DFT results

| formula | symmetry | functional | result | experiment |
|---|---|---|---|---|
| RbSbSe2 | P-1 | r²SCAN+rVV10 | elastic constant (C24) 0.4 GPa; elastic constant (C25) 0.3 GPa; elastic constant (C26) -1.0 GPa; elastic constant (C34) -1.9 GPa; elastic constant (C35) -7.1 GPa; elastic constant (C36) 0.3 GPa | - |
| KSb3O5 | P21/c | r2SCAN | volume 19 Å³/atom | volume = 18.39 Å³/atom (diffraction) |
| La6RhBi2 | P-62m | r²SCAN+rVV10 | electrons per atom (filled shells, La 5d) 2.2; band centre from the Fermi level (filled shells, La 5d) -1.60 eV; electrons per atom (filled shells, La 4f) 0.1; band centre from the Fermi level (filled shells, La 4f) -1.41 eV; electrons per atom (filled shells, Rh 4d) 8.3; band centre from the Fermi level (filled shells, Rh 4d) -2.54 eV | - |
| NaTl2AsF6 | Fm-3m | r2SCAN | mean Bader basin volume (Na) 7.7 Å³; mean Bader basin volume (Tl) 27.5 Å³; mean Bader basin volume (As) 10.5 Å³; mean Bader basin volume (F) 14.6 Å³ | - |
| Ga(NO2)(NO3)4 | C2 | r²SCAN+rVV10 | bulk over shear modulus 2.32; longitudinal sound speed 3.57 km/s; transverse sound speed 1.87 km/s; mean sound speed 2.09 km/s; Debye temperature 271 K; minimum lattice thermal conductivity 0.77 W/(m K) | - |
| TlAsI4 | C2/c | r²SCAN+rVV10 | energy above hull 82 meV/atom; cohesive energy 2.17 eV/atom; density 4.54 g/cm³; formation energy with spin-orbit coupling -0.264 eV/atom | - |
| Ba2Pd4In3Sn | P-4m2 | r2SCAN | formation energy -0.7 eV/atom | - |
| Al5Sb3Te3 | Pmm2 | r²SCAN+rVV10 | electron effective mass 0.41 m_e | - |
| GdAl3C3 | P63/mmc | r2SCAN | nearest neighbours (Al–C) 1.98 Å; nearest neighbours (Gd–C) 2.58 Å | - |
| Rb2MnHf2Se6 | C2/m | r²SCAN+rVV10 | energy above hull 0.0 meV/atom; cohesive energy 4.62 eV/atom; density 5.60 g/cm³; formation energy with spin-orbit coupling -1.462 eV/atom | - |
| La2PdAuZn4 | Amm2 | r2SCAN | elastic constant (C11) 91.2 GPa; elastic constant (C12) 77.6 GPa; elastic constant (C13) 52.7 GPa; elastic constant (C22) 131 GPa; elastic constant (C23) 59.3 GPa; elastic constant (C33) 145 GPa | - |
| Co4Ga | I4/m | r2SCAN | mean Bader basin volume (Co) 11.3 Å³; mean Bader basin volume (Ga) 11.8 Å³ | - |
| MnCoGa2 | P4/mmm | r2SCAN | resistivity times mean free path along worst axis 39.3 ×10⁻¹⁶ Ω m² | - |
| Ni2PtSe4 | Fd-3m | r2SCAN | unscreened plasma energy of free electrons 3.86 eV; lowest plasmon 20.27 eV; plasmonic quality −ε1/ε2 at 633 nm 0.34; sunlight absorbed by an opaque piece 41 %; daylight through a 10 nm film 32 %; mean interband ε2 from 800 to 2500 nm 39 | - |
| Pb2PuO5 | C2/m | r2SCAN | electron mass (along b) 3.0 m_e; electron mass (at 14° from the normal to the bc plane) 14 m_e; electron mass (at 14° from c) 17 m_e | - |
| Rb2LiAlAs2 | Ibam | r²SCAN+rVV10 | elastic constant (C11) 61.6 GPa; elastic constant (C12) 16.7 GPa; elastic constant (C13) 4.4 GPa; elastic constant (C22) 39.7 GPa; elastic constant (C23) 15.4 GPa; elastic constant (C33) 71.1 GPa | - |